Computed values

Compound, Symmetry, Case, experiment, Method, Remark, Result
Ga3 Sn1 Sr2, P3m1, (101̄2) face, -, DFT (r2SCAN), -, surface energy 0.69 J/m²
Al1 O3 V1, R3̄, "temperature: 300, mass of: V, mass: 27.0", -, "Boltzmann equation in the hybrid HSE06, with V's mass set to 27", without scattering by spins, "lattice thermal conductivity along b at 300 K by the Boltzmann equation in HSE06, with one element's mass changed 25.25 W/(m K); lattice thermal conductivity along c at 300 K by the Boltzmann equation in HSE06, with one element's mass changed 25.89 W/(m K)"
La3IrSn, Pnma, -, -, DFT (r2SCAN), -, shear modulus 22 GPa; Young's modulus 58 GPa
Be1 Hg2 Te3, Cc, -, -, DFT (r2SCAN), -, shear modulus 20 GPa; Young's modulus 53 GPa
ordered Cd₀.₈Zn₀.₂S, R3m, -, -, Boltzmann equation in r2SCAN, -, "share of the lattice thermal conductivity that is tunnelling between modes at 300 K by the Boltzmann equation in r2SCAN 1.55 %; ratio of the lattice thermal conductivity in r2SCAN at 300 K in the best direction to that in the worst 1.12; lattice thermal conductivity in r2SCAN at 300 K in the worst direction 6.96 W/(m K); mean width of the phonons, as a share of their frequency, in r2SCAN at 300 K 1.5 %; mean lattice thermal conductivity at 300 K by the Boltzmann equation in r2SCAN 7.54 W/(m K)"
F6 Hg1 Mg2, P4₂/mnm, -, -, hybrid DFT (HSE06), -, theoretical least direct gap 5.27 eV
RhAs2, P21/c, -, -, DFT (r2SCAN), -, bulk modulus 147 GPa
Cs1 Er1 O2, P6₃/mmc, -, -, "a model fitted to full electron-phonon transport (PBEsol, on bands fitted to HSE06's)", -, "best power factor with holes, as a mean over directions, by a model fitted to full matrix elements 2.1 μW/(cm K²)"
P1 Rh1 Ta1, Pnma, -, -, DFT (r2SCAN), -, density 12.39 g/cm³; energy above competing phases 32 meV/atom; cohesive energy 6.45 eV/atom; states at Fermi level 0.56 per eV per atom
C1 O2 Sc3, Immm, -, -, "phonons alone in PBEsol, at 300 K", -, mean free path of electrons at 300 K 12.3 nm
alpha-V₂O₅, Pmmn, -, thermal conductivity = 4.4 W/(m K) (298 K), HSE06+D3, -, lattice thermal conductivity along a at 300 K by the Boltzmann equation in HSE06 10.49 W/(m K); lattice thermal conductivity along b at 300 K by the Boltzmann equation in HSE06 6.40 W/(m K); lattice thermal conductivity along c at 300 K by the Boltzmann equation in HSE06 2.69 W/(m K); share of the heat-carrying phonons' scattering that is by four-phonon collisions at 300 K by the Boltzmann equation in HSE06 16.8 %; lattice thermal conductivity in its best direction at 300 K by the Boltzmann equation in HSE06 10.49 W/(m K); free path beyond which half of the heat is carried at 300 K by the Boltzmann equation in HSE06 14.5 nm
Cu1 Hg2 In1 Se4, I4̄2m, temperature: 300, -, Boltzmann equation in r2SCAN, -, "mean width of the phonons, as a share of their frequency, in r2SCAN at 300 K 5.0 %; share of the lattice thermal conductivity that is tunnelling between modes in r2SCAN at 300 K 7.82 %"
Ti4Re3Ni, Im-3m, start: r²SCAN, -, G0W0@r2SCAN, -, lifetime of electrons at 2 eV by G0W0 11.6 fs; inelastic mean free path of electrons at 2 eV by G0W0 4.6 nm; lifetime of holes at 2 eV by G0W0 5.0 fs; inelastic mean free path of holes at 2 eV by G0W0 1.2 nm; inelastic mean free path of electrons at 5 eV by G0W0 0.8 nm
Ca1 Ge1 Sr1, Pnma, -, -, G0W0@r2SCAN, -, "complexity factor of the holes by G0W0 4.0; hole mass by G0W0, in the lightest direction 0.25 mₑ; hole mass by G0W0, in the heaviest direction 3.90 mₑ; assured complexity factor of the holes by G0W0 4.0; assured density-of-states mass of the holes by G0W0 1.28 mₑ"
Hg8 Pb3, P1̄, (012) face, -, DFT (r2SCAN), -, work function 4.02 eV
Ca2 Ga7 Pd1, P4̄m2, -, -, DFT-PBEsol, -, shear modulus 21 GPa; Young's modulus 56 GPa
Ti2ZnGe3, Amm2, -, -, r2SCAN with the coupling to phonons, -, Sommerfeld coefficient γ in r2SCAN 9.37 mJ/(mol K²)
TiV2O7, Pa-3, -, -, DFT (r2SCAN), -, static dielectric constant 44.6
Li2Pr2Ge3, Cmcm, -, -, DFT (r2SCAN), -, formation energy -0.79 eV per atom
Hg1 S1 Se1 Zn1, R3m, -, -, phonons at Γ and the response to a field (r2SCAN), -, "static permittivity, as AMSET was given it 14.6; polar phonon's effective energy 22 meV"
La4Ga6O15, Ima2, (310) surface, -, DFT (r2SCAN), -, surface energy 1.28 J/m²
ordered Ge₀.₂₅Si₀.₇₅, P4̄m2, "temperature: 300, mass of: Ge, mass: 28.1", -, "Boltzmann equation in r2SCAN, with Ge's mass set to 28.1", -, "share of the lattice thermal conductivity that is tunnelling between modes at 300 K by the Boltzmann equation in r2SCAN, with one element's mass changed 0.00 %; share of the heat-carrying phonons' scattering that is by four-phonon collisions at 300 K by the Boltzmann equation in r2SCAN, with one element's mass changed 7.0 %; free path beyond which half of the heat is carried at 300 K by the Boltzmann equation in r2SCAN, with one element's mass changed 406.8 nm; lattice thermal conductivity along a at 300 K by the Boltzmann equation in r2SCAN, with one element's mass changed 142.81 W/(m K); lattice thermal conductivity along b at 300 K by the Boltzmann equation in r2SCAN, with one element's mass changed 142.81 W/(m K); lattice thermal conductivity along c at 300 K by the Boltzmann equation in r2SCAN, with one element's mass changed 135.97 W/(m K)"
Al2 In1 N3, Cmc2₁, -, -, "G0W0@r2SCAN, with spin-orbit coupling where it matters, averaged at 300 K, over all directions", -, mean hole mass by G0W0 1.70 mₑ
Cu1 In1 S1 Se1, I2₁2₁2₁, -, "Cu1 In1 S1 Se1 (alloy, I-42d): band gap = 1.2 eV", hybrid DFT (HSE06), -, theoretical band gap 1.01 eV